Calculated properties

When MoWS$_2$Se$_2$ in P$\bar{6}$m2, no. 187 (ε$_{biax}$ = -1.5% in the (0001) plane) is calculated with GW (G₀W₀@PBE) (remark: doubtful), the computed band gap is 1.27 eV. Experiment gives MoWS2Se2 (alloy, P63/mmc) an optical gap of 1.74 eV (nanostructure, UV-Vis absorbance).

We ran WC on AlInCdO$_4$ in R3m, no. 160 (at p = 6 GPa) and found that its computed band gap is 0.93 eV.

We ran PBE on Ti$_2$PbCaO$_6$ in P4/mmm, no. 123 and found that its computed band gap is 1.96 eV.

We ran PBE+D3(BJ) on CuCs$_2$AsI$_6$ in Fm$\bar{3}$m, no. 225 and found that its computed band gap is 0.00 eV.

We ran revTPSS on AlB2-type YSi$_2$ and found that its computed band gap is 0.00 eV. Experiment gives YSi2 (phase not stated) a band gap of 0 eV (metallic, no gap).

We ran PBEsol on SnAu$_2$Te$_3$ in Imm2, no. 44 and found that its computed band gap is 0.00 eV.

We ran PBEsol on TiSi3O8 in P3 (at 1.5 GPa) and found that its computed band gap is 4.29 eV.

When MgZn5O6 in Cm is calculated with RPBE+D3, the computed band gap is 1.18 eV.

We ran HSE06@PBE on ferroelectric NbLiO$_3$ (relaxed from R3c) and found that its computed band gap is 5.45 eV. Measurements on it find an optical gap of 3.83 eV (optical absorption).

When W$_4$S$_7$Se in P3m1, no. 156 is calculated with HSE06@PBE, the computed band gap is 1.32 eV.

We ran PBE0 on Ga$_2$InLuO$_6$ in P$\bar{3}$m1, no. 164 (same cell size and shape as ScInGa$_2$O$_6$) and found that its computed band gap is 4.59 eV.

When MnCdTe$_2$ in P3m1, no. 156 is calculated with PBE (remark: not the ground state; doubtful), the computed band gap is 0.40 eV. When MnCdTe2 (alloy, F-43m) is measured, the band gap is 2.1 eV (293 K, optical absorption edge).

We ran PBEsol on SnAg$_6$Sb in Pmm2, no. 25 (ε$_{biax}$ = +1% in the (001) plane) and found that its computed band gap is 0.00 eV.

When tetragonal ZrO$_2$ is calculated with GW (G₀W₀@PBE), the computed band gap is 5.53 eV. Measurements on ZrO2 (P42/nmc) find a band gap of 5.8 eV (tetragonal).

We ran GW (G₀W₀@PBE) on As$_2$S$_3$ in C2/m, no. 12 and found that its computed band gap is 1.29 eV. Experiment gives As2S3 (monoclinic, P21/c) a band gap of 2.5 eV.

We ran PBE on rock-salt CoO (remark: not the ground state) and found that its computed band gap is 0.00 eV.

We ran LAK on zinc-blende GaN in F$\bar{4}$3m, no. 216 and found that its computed band gap is 2.33 eV. Experiment gives it a band gap of 3.3 eV (zincblende, 0 K, direct).

We ran LDA on IrCu in Cmmm and found that its computed band gap is 0.00 eV.

When GaAlAsP in Pmm2, no. 25 (ε$_{biax}$ = +1.2% in the (010) plane) is calculated with PBE+D3(BJ), the computed band gap is 1.41 eV.

When CaSr$_2$F$_6$ in Immm, no. 71 (at p = 5 GPa) is calculated with r2SCAN, the computed band gap is 8.05 eV.

We ran r2SCAN+rVV10 on InScN$_2$ in Cm, no. 8 (shear strain of +2.4% between the [001] and [010] directions) and found that its computed band gap is 1.77 eV.

We ran r2SCAN on Al$_6$GaAs$_5$Sb$_2$ in R3m, no. 160 (ε$_{biax}$ = -0.8% in the (0001) plane) and found that its computed band gap is 0.55 eV.

We ran GW (G₀W₀@PBEsol) on InLiO$_2$ in P4/nmm, no. 129 (+1.5% (001) biaxial strain, out-of-plane dimension fixed) and found that its computed band gap is 2.58 eV. Experimentally, unstrained InLiO2 (tetragonal, I41/amd) has a band gap of 4.0 eV (powder, UV-vis diffuse reflectance).

When SiIn in P63mc is calculated with PBE, the computed band gap is 0.00 eV.

We ran HSE06@PBE on Ga$_3$InB$_2$N$_6$ in P3m1, no. 156 and found that its computed band gap is 2.05 eV.

When GeSi5C6 in P31m (+1% biaxial strain in the (10-10) plane) is calculated with PBE, the computed band gap is 2.31 eV.

We ran BLYP on β-HgS in F$\bar{4}$3m, no. 216 and found that its computed band gap is 0.00 eV. In the lab, HgS (F-43m) shows an optical gap of 0.54 eV (film, absorption edge from transmission and reflection).

When SnHfSiO6 in P2 (+1.5% uniaxial strain along [010]) is calculated with HSE06@PBE, the computed band gap is 5.34 eV.

We ran PBE0@PBE on LuYO$_3$ in P6$_3$/mmc, no. 194 (-3.6% uniaxial strain parallel to [0001]) and found that its computed band gap is 5.70 eV.

We ran GW (G₀W₀@PBE) on In$_3$P$_2$As in Imm2, no. 44 and found that its computed band gap is 0.81 eV.

When Nb$_2$Se$_3$ in P2$_1$/m, no. 11 (under uniaxial strain of +2.4% in the [100] direction, other dimensions fixed) is calculated with r2SCAN, the computed band gap is 0.00 eV. In the lab, unstrained Nb2Se3 (P21/m) shows a band gap of 0 eV (a metal, no gap).

We ran r2SCAN on a sheet of HfZrTe₂Se₂ and found that its computed band gap is 0.00 eV.